Computed values

compound, space group, case, functional, remark, result, lab value
monoclinic MgBe2Te3, "Cc, #9", -, r2SCAN+rVV10, -, E_form -0.61 eV per atom, -
InIrO4, P2/c, "(110) surface, slab: large", RPBE, -, RPBE adsorption energy of CO -2.179 eV, -
monoclinic Ga2AlTe3, "C2/m, #12", -, r2SCAN+rVV10, -, mean atomic volume 31.0 Å³/atom, -
hexagonal Nb5N6, "P63/mcm, #193", -, DFT-r2SCAN, -, modulus of rigidity (G) 166 GPa; Young's modulus 419 GPa, -
ZnPbSbAs, Cc, -, r2SCAN+rVV10, -, bulk modulus B 51 GPa, -
hexagonal V5Si3B(11-22), "P63/mcm, #193", -, DFT-r2SCAN, -, E_vac − EF 4.40 eV, -
rock-salt SrS, Fm-3m, -, "the study of doping limits (r2SCAN, against HSE06's band edges)", -, n-type doping limit (E_CBM − EF) -1.39 eV; p-type doping limit above the VBM -0.37 eV; larger of the n-type and p-type doping limits -0.37 eV, -
monoclinic LiUO2(BO3), "P21/c, #14", -, r2SCAN+rVV10, -, bulk modulus B 72 GPa, -
monoclinic CdZn2Se3, "Cc, #9", K_Cd, "r2SCAN+rVV10, against HSE06's band edges", -, "EA − EV 0.58 eV; deepest defect transition level, from the nearer of the VBM and CBM 0.58 eV", -
tetragonal YRh3As, "I4mm, #107", -, DFT-r2SCAN, -, theoretical VBM–CBM gap 0.00 eV, -
trigonal Ti3VC2Sb2(0001), "P3m1, #156", -, RPBE, -, adsorption energy of atomic nitrogen at the GGA-RPBE level -0.77 eV, -
Tb4Ir7Ge6, Im-3m, -, DFT-r2SCAN, -, modulus of rigidity (G) 104 GPa; Young's modulus 260 GPa, -
tetragonal Pd12ZnBi3(001), "P4/mmm, #123", -, DFT-r2SCAN, -, surface energy per unit area 1.13 J/m^2, -
Fe2Ni3, C2/m, -, r2SCAN+rVV10, -, modulus of rigidity (G) 78 GPa; Young's modulus 207 GPa, -
orthorhombic Mn5Ga(131), "Cmmm, #65", -, DFT-r2SCAN, -, adsorption energy of intact H2O (r²SCAN) -0.48 eV, -
PtGeSe, Pca21, (010) surface, r2SCAN+rVV10, -, semilocal EA 5.14 eV; semi-local DFT ionization potential (IP) 5.79 eV, -
hexagonal zirconium disilicide, "P6422, #181", -, DFT-r2SCAN, -, E_form -0.49 eV per atom, "ZrSi2 (C49, Cmcm): formation enthalpy = -159 kJ/mol (298 K)"
La3Pd6Al2, Im-3m, (100) surface, DFT-r2SCAN, -, surface energy per unit area 1.19 J/m^2, -
orthorhombic SrPd2Tl2, "Pnma, #62", -, DFT-r2SCAN, -, crystal density 9.61 g/cm^3; energy relative to competing phases 27 meV atom⁻¹; cohesive energy (E_coh) 3.29 eV per atom; N(EF) 0.48 per eV per atom, -
tetragonal Ta2Mo(001), "I4/mmm, #139", -, r2SCAN+rVV10, -, surface energy per unit area 3.23 J/m^2, -
trigonal La3Te2S, "P-3m1, #164", -, DFT (LDA), -, mean atomic volume 29.1 Å³/atom, -
SrAl2O4, P21, -, r2SCAN+rVV10, -, E_form -3.36 eV per atom, "formation enthalpy = -2325 kJ/mol (298 K, Barin's thermochemical tables)"
orthorhombic ZrInSn(021), "Cmcm, #63", -, DFT-r2SCAN, -, E_vac − EF 4.02 eV, -
MgZnSn2As2P2, C2, -, DFT-HSE06, -, theoretical lowest direct bandgap 1.34 eV; theoretical band gap in the presence of spin-orbit coupling 1.27 eV, -
tetragonal MgBeSi2N4, "I-4, #82", -, DFT-r2SCAN, -, electronic contribution to the dielectric constant from r2SCAN 4.26, -
monoclinic Pb15ZnO16, "Cm, #8", -, HSE06+D3, -, theoretical VBM–CBM gap 2.99 eV, -
spinel manganese gallate, -, -, r2SCAN+rVV10, -, modulus of rigidity (G) 68 GPa; Young's modulus 182 GPa, -
tetragonal NaTbO2, "I41/amd, #141", -, "r2SCAN, averaged at 300 K, over all directions", -, average hole effective mass 0.96 m_0, -
orthorhombic Cd7P10, "Fdd2, #43", -, DFT-HSE06, -, theoretical lowest direct bandgap 1.86 eV, -
Cu2MoO4, Fddd, Cr on Mo's site, "r2SCAN, against HSE06's band edges", -, "EA − EV 1.61 eV; deepest defect transition level, from the nearer of the VBM and CBM 0.93 eV", -
triclinic Y2SiO4(CO3), "P-1, #2", -, an estimate of Ce³⁺'s light (r2SCAN+U ΔSCF and a learned potential's force constants), -, predicted Stokes shift ΔS of the Ce³⁺ activator 0.24 eV; estimated bandwidth of each component of the Ce³⁺ emission doublet at room temperature 203 meV, -
triclinic Ag4TeSe2(1-10), "P1, #1", -, r2SCAN+rVV10, may be polar, surface energy per unit area 0.52 J/m^2, -